Calculated properties

When half-Heusler ScNiSb is calculated with GGA-PBEsol, the volume is 18.3 Å³ per atom. We ran GGA-PBEsol on rhombohedral NaPCO (#160) (remark: doubtful) and found that its volume is 20.7 Å³ per atom. When cubic Pd<sub>3</sub>Rh (#221) is calculated with GGA-PBEsol, the volume is 14.3 Å³ per atom. We ran GGA-PBE on zinc-blende AlP (#216) (ε<sub>biax</sub> = +2% in the (001) plane) and found that its volume is 21.3 Å³ per atom. When zinc-blende SiC (under uniaxial strain of -2.4% in the [110] direction) is calculated with r²SCAN, the volume is 10.2 Å³ per atom. In the lab, unstrained SiC (F-43m) shows a volume of 10.35 Å³/atom (diffraction). When CdZnSSe (R3m) is calculated with PW91, the volume is 24.6 Å³ per atom. When trigonal TiNbB (#156) is calculated with vdW-DF-cx, the volume is 14.1 Å³ per atom. We ran GGA-PBE on orthorhombic NbMoN<sub>2</sub> (#44) and found that its volume is 10.5 Å³ per atom. When hexagonal close-packed Ti (P = 4.5 GPa) is calculated with GFN1-xTB (tight binding), the volume is 17.8 Å³ per atom. Experiment gives Ti (P63/mmc) at ambient pressure a volume of 17.66 Å³/atom (diffraction). We ran GGA-PBE on Sn4SbAs3 (Pm-3m) and found that its volume is 25.8 Å³ per atom. When rock-salt HfN (#225) (ε<sub>biax</sub> = -1.2% in the (110) plane) is calculated with PET-MAD-S 1.6 (machine-learned potential), the volume is 11.4 Å³ per atom. Experiment gives unstrained HfN (Fm-3m) a volume of 11.53 Å³/atom (diffraction). We ran PET-MAD-S 1.6 (machine-learned potential) on cubic Ca<sub>4</sub>SO<sub>3</sub> (#221) and found that its volume is 16.5 Å³ per atom.